Computed values

Calculations on Cd3HgZn2Te6 (P1, #1) with r²SCAN yield a lattice constant a of 4.521 Å, a lattice constant b of 9.064 Å and a lattice constant c of 10.15 Å.

With r²SCAN, we obtain for NbMo3C2N2 (P-6m2, #187) a lattice constant a of 2.908 Å and a lattice constant c of 11.37 Å.

Calculations on Ta3B4 (Immm) with r²SCAN yield a lattice constant a of 3.135 Å, a lattice constant b of 3.285 Å and a lattice constant c of 14.01 Å. In the lab, it shows a = 3.133 Å (on the paper's own axes).

With r²SCAN, we obtain for an antimony dopant on a silicon site in monoclinic Cu2SiS3 (Cc, #9) (25% Sb) a lattice constant a of 6.370 Å, a lattice constant b of 11.05 Å, a lattice constant c of 6.634 Å, a mean distance from the doped site to its 4 nearest neighbours of 2.565 Å and a change in volume per atom of 4.411 %.

With r²SCAN, we obtain for Ru substituting for In in wolframite-type InVO4 (P2/c) (1 in 8) a lattice constant a of 4.716 Å, a lattice constant b of 5.612 Å, a lattice constant c of 4.930 Å, a mean distance from the doped site to its 6 nearest neighbours of 2.011 Å and a change in volume per atom of -1.097 %.

With r²SCAN, we obtain for a cadmium dopant on a magnesium site in half-Heusler MgNiSb (F-43m, #216) (25% Cd) a lattice constant a of 6.062 Å, a mean distance from the doped site to its 4 nearest neighbours of 2.643 Å and a change in volume per atom of 1.474 %.

With r²SCAN, we obtain for Cd3S2Se (Immm, #71) a lattice constant a of 3.908 Å, a lattice constant b of 5.539 Å and a lattice constant c of 11.74 Å.

Calculations on Y5SiSe4 (I4/m) with r²SCAN yield a lattice constant a of 9.167 Å and a lattice constant c of 5.776 Å.

Calculations on Co substituting for Ni in SrLaNiO4 (I4mm) (1 in 5) with r²SCAN yield a lattice constant a of 3.821 Å, a lattice constant c of 12.34 Å, a mean distance from the doped site to its 6 nearest neighbours of 1.930 Å and a change in volume per atom of -0.315 %.

Calculations on Li2MgTiO4 (I-4m2) with HSE yield a lattice constant a of 4.014 Å, a lattice constant c of 8.798 Å, a density of 3.515 g/cm³, a mean distance to the nearest neighbour of 1.974 Å and a shortest distance between two atoms of 1.901 Å.

Calculations on a vanadium dopant on a titanium site in TiCu5 (F-43m, #216) (1 in 4) with r²SCAN yield a lattice constant a of 6.701 Å, a mean distance from the doped site to its 16 nearest neighbours of 2.811 Å and a change in volume per atom of 0.008 %.

Calculations on a rhodium dopant on an aluminum site (site 2 of 2) in D022 niobium trialuminide (1 in 27) with r²SCAN yield a lattice constant a of 3.819 Å, a lattice constant c of 8.661 Å, a mean distance from the doped site to its 12 nearest neighbours of 2.766 Å and a change in volume per atom of 0.145 %.

Calculations on a tin dopant on a niobium site in A15 Nb3Si (1 in 24) with r²SCAN yield a lattice constant a of 5.117 Å, a mean distance from the doped site to its 14 nearest neighbours of 3.040 Å and a change in volume per atom of 1.103 %.

Calculations on a tin dopant on an indium site in Pd2InSb (P-6m2, #187) (1 in 8) with r²SCAN yield a lattice constant a of 4.105 Å, a lattice constant c of 5.547 Å, a mean distance from the doped site to its 6 nearest neighbours of 2.732 Å and a change in volume per atom of 0.077 %.

Calculations on WNiP (P-62m, #189) with r²SCAN yield a lattice constant a of 5.790 Å, a lattice constant c of 3.769 Å, a density of 12.45 g/cm³, a mean distance to the nearest neighbour of 2.288 Å and a mean distance from W to its 15 nearest neighbours of 2.761 Å.

With r²SCAN, we obtain for Zr4TiZn5 (P4/mmm) a lattice constant a of 3.279 Å, a lattice constant c of 16.48 Å, a density of 6.932 g/cm³, a mean distance to the nearest neighbour of 2.825 Å and a shortest distance between two atoms of 2.725 Å.

With GGA-PBEsol, we obtain for a copper dopant on an iron site (site 2 of 3) in Fe3Co5Pd2 (P3m1, #156) (16.7% Cu) a lattice constant a of 2.563 Å, a lattice constant c of 20.52 Å, a mean distance from the doped site to its 12 nearest neighbours of 2.573 Å and a change in volume per atom of -0.028 %.

With r²SCAN, we obtain for a gold dopant on a mercury site (site 2 of 4) in Hg7ZnTe8 (Amm2, #38) (1 in 14) a lattice constant a of 4.554 Å, a lattice constant b of 18.34 Å, a lattice constant c of 13.07 Å, a mean distance from the doped site to its 4 nearest neighbours of 2.721 Å and a change in volume per atom of -1.228 %.

With r²SCAN, we obtain for B19 TiPt (Pmma) a lattice constant a of 4.610 Å, a lattice constant b of 2.761 Å, a lattice constant c of 4.855 Å, a density of 13.05 g/cm³, a mean distance to the nearest neighbour of 2.743 Å and a mean distance from Pt to its 12 nearest neighbours of 2.795 Å. Experiment gives it a = 4.592, b = 2.761, c = 4.838 Å (powder, on the paper's own axes).

Calculations on IrCo2Al4 (R-3m, #166) with r²SCAN yield a lattice constant a of 4.083 Å, a lattice constant c of 19.44 Å, a density of 7.420 g/cm³, a mean distance to the nearest neighbour of 2.423 Å and a shortest distance between two atoms of 2.394 Å.

With r²SCAN, we obtain for AuCu2AlS4 (I-42m, #121) a lattice constant a of 5.395 Å and a lattice constant c of 10.47 Å.

Calculations on Cl substituting for Br (5-fold site) in Na2FeBr4 (Cmmm) (12.5% Cl) with HSE yield a lattice constant a of 8.480 Å, a mean distance from the doped site to its 5 nearest neighbours of 2.797 Å and a change in volume per atom of -2.633 %.

Calculations on an iron dopant on an aluminum site in Ta2MoAlN2 (P4/nmm, #129) (1 in 8) with r²SCAN yield a lattice constant a of 3.060 Å, a lattice constant c of 15.54 Å, a mean distance from the doped site to its nearest neighbour of 1.981 Å and a change in volume per atom of -0.447 %.

Calculations on a zinc dopant on a gallium site (site 3 of 7) in Ga7P5Sb2 (Cm, #8) (1 in 21) with r²SCAN yield a lattice constant a of 6.873 Å, a lattice constant b of 3.970 Å, a lattice constant c of 23.15 Å, a mean distance from the doped site to its 4 nearest neighbours of 2.456 Å and a change in volume per atom of -0.475 %.

With r²SCAN, we obtain for TiRuO3 (P21/m, #11) a lattice constant a of 5.471 Å, a lattice constant b of 3.133 Å and a lattice constant c of 7.065 Å.

Calculations on Si substituting for O (site 1 of 2) in hexagonal WO3 (P6/mmm) (11.1% Si) with GGA-PBEsol yield a lattice constant a of 7.461 Å, a lattice constant c of 3.767 Å and a change in volume per atom of 0.829 %.

Calculations on a copper dopant on a zinc site in CdZnSeTe (Pmn21, #31) (1 in 8) with r²SCAN yield a lattice constant a of 4.254 Å, a lattice constant b of 8.738 Å, a lattice constant c of 6.054 Å, a mean distance from the doped site to its 4 nearest neighbours of 2.484 Å and a change in volume per atom of -0.943 %.

Calculations on Pb substituting for Li in LiScTi2O6 (Pmc21) (1 in 4) with r²SCAN yield a lattice constant a of 7.564 Å, a lattice constant b of 5.146 Å, a lattice constant c of 5.381 Å, a mean distance from the doped site to its 4 nearest neighbours of 2.415 Å and a change in volume per atom of 3.191 %.

Calculations on Cr4N (Fdd2, #43) with GGA-PBEsol yield a lattice constant a of 8.481 Å, a lattice constant b of 9.221 Å, a lattice constant c of 5.217 Å, a density of 7.228 g/cm³, a mean distance to the nearest neighbour of 1.890 Å and a shortest distance between two atoms of 1.886 Å.

Calculations on MnPtNi4 (P2/m, #10) with r²SCAN yield a lattice constant a of 3.643 Å, a lattice constant b of 3.661 Å, a lattice constant c of 5.660 Å, a density of 11.26 g/cm³, a mean distance to the nearest neighbour of 2.492 Å and a mean distance from Mn to its 12 nearest neighbours of 2.599 Å.

Calculations on Cs2AgAs (Cmcm) with r²SCAN yield a lattice constant a of 11.18 Å, a lattice constant b of 8.195 Å and a lattice constant c of 6.460 Å.

Calculations on a gallium dopant on an indium site (site 1 of 2) in In3Al2P5 (C2, #5) (16.7% Ga) with HSE yield a lattice constant a of 12.68 Å, a lattice constant b of 5.673 Å, a lattice constant c of 8.965 Å, a mean distance from the doped site to its 4 nearest neighbours of 2.389 Å and a change in volume per atom of -2.537 %.